compound & symmetry & theory & result & lab value \\
\hline
triclinic ScZr$_3$N$_5$ & P$\bar{1}$, no. 2 & r2SCAN meta-GGA & calculated least direct gap 1.39 eV & - \\
orthorhombic BaYCuO$_3$ & Pbcm, no. 57 & r2SCAN meta-GGA & calculated least direct gap 2.45 eV & - \\
Cs3RbPb2Sn2 & P23 & HSE06 hybrid DFT & calculated least direct gap 1.17 eV & - \\
orthorhombic LaInO3 & Pnma & HSE06 hybrid DFT & calculated least direct gap 4.31 eV & - \\
wurtzite MgS & P63mc & r2SCAN+rVV10 & calculated least direct gap 4.11 eV & - \\
monoclinic Fe$_3$Ga$_5$O$_{12}$ & Pm, no. 6 & HSE06 hybrid DFT & calculated least direct gap 3.78 eV & - \\
monoclinic B$_5$C$_2$ & C2, no. 5 & HSE06 hybrid DFT & calculated least direct gap 3.95 eV & - \\
hexagonal CuFeRh$_2$O$_5$ & P$\bar{6}$m2, no. 187 & r2SCAN+U & calculated least direct gap 0.77 eV & - \\
monoclinic CaRuSb$_2$Te$_6$ & P2/m, no. 10 & r2SCAN meta-GGA & calculated least direct gap 0.53 eV & - \\
Th2HfO6 & Pbcn & HSE06 hybrid DFT & calculated least direct gap 6.46 eV & - \\
monoclinic lithium cobalt(II) phosphate (LiCoPO$_4$) & Cc, no. 9 & HSE06 hybrid DFT & calculated least direct gap 5.27 eV; density 3.15 g/cm³; energy above competing phases -4 meV/atom & LiCoPO4 (Pnma): optical gap 4.6 eV (powder, main absorption edge in diffuse reflectance) \\
cubic silver astatide (AgAt) & F$\bar{4}$3m, no. 216 & r2SCAN+rVV10 & calculated least direct gap 0.82 eV & - \\
rhombohedral Ag$_{11}$Mg$_{11}$Fe$_3$AlO$_3$F$_{39}$ & R3, no. 146 & HSE06 hybrid DFT & calculated least direct gap 2.57 eV & - \\
triclinic CsBaSi$_2$NH$_6$F$_{22}$ & P1, no. 1 & HSE06 hybrid DFT & calculated least direct gap 6.91 eV & - \\
tetragonal YZrSiO$_4$(PO$_4$) & I$\bar{4}$m2, no. 119 & r2SCAN meta-GGA & calculated least direct gap 5.27 eV & - \\
HgSc2S4 (mercury scandium sulfide) & No. 227 & HSE06 hybrid DFT & calculated least direct gap 1.13 eV & - \\